1. simple cubic antimony: SCAN Fermi velocity averaged over the Fermi surface 16.36 10⁵ m/s
2. calcite-type magnesium carbonate: PBEsol+U volume 9.3 Å3/atom [experimental value: volume = 9.29 Å³/atom (diffraction)]